C11H8N2OPbS (P-1): theory against experiment

Volume: measured: 11.57 Å³/atom (173 K, diffraction) | calculated: r²SCAN+rVV10 11.2 Å³/atom